Computed values

According to GGA-PBE, K4NaCl5 (I4/m) (at 2 GPa) has a volumetric change of -8.727 %.
According to PBE+U, PtB2CrO6 (R-3) has a net spin moment of 0.00 Bohr magnetons per atom.
According to LDA, AlB5N4P2 (P3m1) has a DOS near EF (about ±0.4 eV) of 0.119 states/eV per atom.
At the GGA-PBE level, Nd6Co2Sn (Immm) shows an enthalpy of formation of -0.23 eV per atom.
At the r²SCAN level, AgBiO2 (P4mm) (remark: doubtful: it includes the strain energy of another functional's geometry) shows an enthalpy of formation of -0.69 eV per atom.
According to GGA-PBE, CuSO4 (Pmn2_1) has a calculated band gap of 0.00 eV.
According to PET-OMAD-S (machine-learned potential), InGaBSb3 (P3m1) has an enthalpy of formation of 0.25 eV per atom.
According to GGA-PBEsol, PtZnGe2 (P-3m1) has a DOS near EF (about ±0.2 eV) of 0.421 states/eV per atom and a Fermi velocity averaged over the Fermi surface of 7.511 10⁵ m/s.
At the B3LYP level, Sc2Ge2Te5 (P-3m1) shows a calculated Eg^dir of 1.560 eV.
At the GGA-PBEsol level, HfTa (Cmmm) (fixed TiTa cell) shows a bulk elastic modulus of 227 GPa.
According to GGA-PBE, SiC (P3m1) ((0001) biaxial strain, ε = +1.5%) (remark: without LO-TO splitting) has a highest Γ-point phonon frequency of 895 cm⁻¹. As measured, unstrained SiC (3-layer polytype, F-43m) has a highest zone-centre phonon of 795 cm⁻¹ (Raman).
At the HSE06@PBE level, HfZr3O8 (Pmm2) (+4.5% shear strain between [100] and [010]) shows a calculated band gap of 5.98 eV.